DFT results

HSE predicts that orthorhombic Y(CO3)(OH) has a calculated smallest direct gap of 7.33 eV and a calculated band gap with SOC of 7.26 eV. GW (G₀W₀@r2SCAN) gives zinc blende cobalt(II) oxide (F-43m) a calculated smallest direct gap of 1.10 eV, a calculated band gap with SOC of 1.05 eV, a QP weight at the VBM of 0.62 and a renormalisation factor Z at the conduction-band minimum of 0.78. HSE predicts that orthorhombic FeCrO2Cl2 (Pmm2) has a calculated smallest direct gap of 2.74 eV. HSE predicts that Ba2DyOsO6 (Fm-3m) (remark: 4f levels left out) has a calculated smallest direct gap of 2.15 eV. HSE predicts that C34H24Cl2O6 (P-1) has a calculated smallest direct gap of 3.38 eV and a calculated band gap with SOC of 3.33 eV. HSE gives trigonal RaMgCr2O8 (P-3m1) a calculated smallest direct gap of 4.00 eV, a calculated band gap with SOC of 4.00 eV and a calculated min. direct gap (incl. SOC) of 4.00 eV. GW (G₀W₀@r2SCAN) predicts that tetragonal Na3WO4Cl (P4/nmm) has a calculated smallest direct gap of 7.73 eV, a QP weight at the VBM of 0.78, a renormalisation factor Z at the conduction-band minimum of 0.86, a calculated band gap with SOC of 7.70 eV and a calculated min. direct gap (incl. SOC) of 7.72 eV. HSE predicts that RbAgLa2Br8 (P2/m) has a calculated smallest direct gap of 3.82 eV and a calculated band gap with SOC of 3.79 eV. HSE gives Ac2CrO6 (C2/c) a calculated smallest direct gap of 3.15 eV, a calculated band gap with SOC of 3.04 eV and a calculated min. direct gap (incl. SOC) of 3.10 eV. HSE predicts that monoclinic BiSnBS4 (P21) has a calculated smallest direct gap of 2.22 eV, a calculated band gap with SOC of 1.86 eV and a calculated min. direct gap (incl. SOC) of 1.89 eV. HSE predicts that cubic K3TeF (Pm-3m) has a calculated smallest direct gap of 3.48 eV, a calculated band gap with SOC of 3.24 eV and a calculated min. direct gap (incl. SOC) of 3.24 eV. HSE gives trigonal RbAgMoCl6 (P312) a calculated smallest direct gap of 1.31 eV. HSE gives triclinic Mg4SnN4 (P-1) a calculated smallest direct gap of 1.74 eV, a calculated band gap with SOC of 1.74 eV and a calculated min. direct gap (incl. SOC) of 1.74 eV. HSE gives monoclinic C13H16O (Cc) a calculated smallest direct gap of 5.26 eV and a calculated band gap with SOC of 5.02 eV. HSE gives triclinic C15H9F5N2O (P-1) a calculated smallest direct gap of 2.94 eV and a calculated band gap with SOC of 2.86 eV. r2SCAN+rVV10 gives tetragonal RbPdPS4 (I4/mcm) a calculated smallest direct gap of 1.74 eV. HSE predicts that Pb4VSb3O13 (Cm) has a calculated smallest direct gap of 0.94 eV. HSE predicts that monoclinic C4H2N2NiO5S (P21) has a calculated smallest direct gap of 3.86 eV. HSE predicts that ZnFeCrO4 spinel (Imma) has a calculated smallest direct gap of 2.69 eV. HSE gives triclinic CaY2Si3O10 (P-1) a calculated smallest direct gap of 6.91 eV and a calculated band gap with SOC of 6.82 eV. GW (G₀W₀@r2SCAN) predicts that rhombohedral AuAlS2 (R-3m) has a calculated smallest direct gap of 3.38 eV, a QP weight at the VBM of 0.78, a renormalisation factor Z at the conduction-band minimum of 0.82, a calculated band gap with SOC of 2.77 eV and a calculated min. direct gap (incl. SOC) of 3.16 eV. HSE gives monoclinic RbAlTi3O8 (Cm) a calculated smallest direct gap of 4.28 eV and a calculated band gap with SOC of 4.26 eV. HSE predicts that rhombohedral LiPuS2 (R-3m) has a calculated smallest direct gap of 2.08 eV. GW (G₀W₀@r2SCAN) gives tetragonal BST50 (P4/mmm) a calculated smallest direct gap of 3.68 eV, a QP weight at the VBM of 0.73, a renormalisation factor Z at the conduction-band minimum of 0.75, a calculated band gap with SOC of 3.44 eV and a calculated min. direct gap (incl. SOC) of 3.68 eV. In experiments on Ba0.5Sr0.5TiO3 (alloy, Pm-3m), the optical gap is 3.05 eV (film, spin-coated at 5500 rpm on Si, annealed at 850 C, Tauc plot from reflectance). In experiments on BaSrTi2O6 (alloy, Pm-3m), the smallest direct gap is 3.96 eV (film, optical transmittance). HSE predicts that hexagonal K2PdO3 (P63/mcm) has a calculated smallest direct gap of 3.46 eV and a calculated band gap with SOC of 3.34 eV. HSE predicts that monoclinic CsRb2NpCl8 (P2/m) has a calculated smallest direct gap of 0.19 eV. HSE gives tetragonal Rb4TeSe (P4/mmm) a calculated smallest direct gap of 2.67 eV, a calculated band gap with SOC of 2.48 eV and a calculated min. direct gap (incl. SOC) of 2.48 eV. r²SCAN predicts that trigonal Ag6Mo2O7ClF3 (P3m1) has a calculated smallest direct gap of 2.50 eV. r2SCAN+rVV10 predicts that rhombohedral CmH2Br (R-3m) has a calculated smallest direct gap of 2.11 eV. HSE predicts that orthorhombic manganese(III) arsenate (Pnc2) has a calculated smallest direct gap of 2.07 eV. HSE predicts that monoclinic ZnBe2Cl6 (C2/c) has a calculated smallest direct gap of 6.58 eV and a calculated band gap with SOC of 6.53 eV. HSE predicts that orthorhombic CsRbPdS2 (Imm2) has a calculated smallest direct gap of 2.74 eV and a calculated band gap with SOC of 2.20 eV.